At the MS2 level, Hf2NS in Pmm2, #25 shows a volume of 14 Å3/atom.
According to PW91, TiGeO4 in Cmmm (-2% biaxial strain in the (100) plane) has a volume of 10 Å3/atom.
At the GGA-PBEsol level, AsB4Sb3 in Cm, #8 (at 0.5 GPa) shows a volume of 17 Å3/atom.
At the PBE+U level, the barium silver manganese fluoride BaAgMn2F7 in Imma, #74 shows a volume of 16 Å3/atom.
At the GGA-PBE level, Ga2AlPAs2 in P3m1 shows a volume of 23 Å3/atom.
At the GGA-PBEsol level, NaTaO3 in Pnma shows a volume of 13 Å3/atom. Experiment gives NaTaO3 (Pnma) a volume of 11.74 Å³/atom (diffraction).
At the GGA-PBEsol level, CuAlGaSe4 in I-4 shows a volume of 23 Å3/atom.
According to GGA-PBEsol, the Sm-Fe-Pb compound SmFe2Pb2 in I4/mmm, #139 has a volume of 22 Å3/atom.
According to GGA-PBE, face-centered tetragonal In (+3% biaxial strain in the (001) plane) has a volume of 28 Å3/atom. As measured, unstrained In (I4/mmm) has a volume of 26.02 Å³/atom (diffraction).
According to RPBE, the iron telluride FeTe in P63/mmc, #194 (remark: not the ground state) has a volume of 21 Å3/atom. As measured, FeTe (P63/mmc) has a volume of 17.67 Å³/atom (diffraction).
According to r²SCAN, the Ni-Hg compound NiHg4 in Im-3m, #229 has a volume of 23 Å3/atom.
At the PET-OMat-S+D3(BJ) (machine-learned potential) level, byströmite (MgO6Sb2) shows a volume of 11 Å3/atom. In experiments on it, the volume is 10.97 Å³/atom (diffraction).
At the MACE-MPA-0 (machine-learned potential) level, the Pt-Cu compound PtCu5 in P2/m, #10 shows a volume of 13 Å3/atom.
At the MACE-MPA-0+D3(BJ) (machine-learned potential) level, the barium lead zirconium oxide BaPbZr2O6 in Amm2, #38 (+4.5% biaxial strain in the (001) plane) shows a volume of 16 Å3/atom.
At the PBE+D3(BJ) level, rhombohedral MoS2 (at 6 GPa) shows a volume of 16 Å3/atom. Experiment gives MoS2 (R3m) at ambient pressure a volume of 17.61 Å³/atom (diffraction).
According to AM05, the lithium vanadium bismuth oxide Li2VBiO6 in R3, #146 has a volume of 11 Å3/atom.
According to LDA, the niobium vanadium nitride Nb2VN3 in P-6m2, #187 (at 8 GPa) has a volume of 10 Å3/atom.
At the SevenNet-0 (machine-learned potential) level, NaCl-type SSr shows a volume of 28 Å3/atom. Experiment gives it a volume of 27.27 Å³/atom (diffraction).
At the EAM (force field) level, the Pt-Cu compound Pt3Cu5 in P2/m, #10 shows a volume of 12 Å3/atom.
At the GGA-PBE level, the strontium zirconium niobium oxide Sr3Zr2NbO9 in P-3m1, #164 (+1.5% uniaxial strain along [11-20]) shows a volume of 14 Å3/atom.
At the PET-OMat-S (machine-learned potential) level, Al2AsP in R3m, #160 (+1.2% biaxial strain in the (0001) plane) shows a volume of 23 Å3/atom.
According to r²SCAN, rock-salt SSc (+2% biaxial strain in the (001) plane) has a volume of 18 Å3/atom. In the lab, unstrained SSc (Fm-3m) shows a volume of 17.23 Å³/atom (diffraction).
According to GGA-PBEsol, CGe3Si3Sn in Cm, #8 has a volume of 20 Å3/atom.
At the GGA-PBEsol level, CuPt-type AsGa2Sb (at 3 GPa) shows a volume of 24 Å3/atom.
At the GGA-PBE level, Mg2PbSSe2 in P-3m1, #164 shows a volume of 23 Å3/atom.
According to MACE-MPA-0 (machine-learned potential), the magnesium hafnium titanium oxide Mg2HfTiO6 in P4/mmm, #123 has a volume of 13 Å3/atom.
According to r²SCAN, the sodium hafnium chloride Na2Hf3Cl8 in R3m, #160 (+4.5% biaxial strain in the (11-20) plane) has a volume of 24 Å3/atom.
According to GGA-PBE, Sc2InN3 in P-3m1 has a volume of 12 Å3/atom.
According to r²SCAN, Sb2Se2SnTe2 in R-3m, #166 (+1.6% biaxial strain in the (0001) plane) has a volume of 29 Å3/atom.
According to SevenNet-0 (machine-learned potential), ZrTiO4 in P21 has a volume of 11 Å3/atom.
At the GGA-PBE level, TiMoRu3Co3 in Pm shows a volume of 13 Å3/atom.
At the SevenNet-0 (machine-learned potential) level, the lead hafnium titanium oxide Pb3HfTi2O9 in Cmmm, #65 shows a volume of 13 Å3/atom.